First-principles data

Formula	Symmetry	Method	Result	observed
Al2Li3	R-3m	DFT (PBE)	mean atomic volume 16.1 Å^3/atom	-
calcite-type VBO3	-	HSEsol	total magnetic moment per atom 0.40 μB/atom	saturation moment per atom 0.362 μB (single crystal, static magnetisation)
PbCl2-type ThS2	Pnma	PBE0	cell length a 7.254 Å; cell parameter along the b axis 4.288 Å; c 8.612 Å	a = 7.263, b = 4.267, c = 8.617 Å (diffraction, on the paper's own axes)
hexagonal close-packed Ru	-	PBE0	bulk elastic modulus 370 GPa	bulk modulus 320.8 GPa (hcp)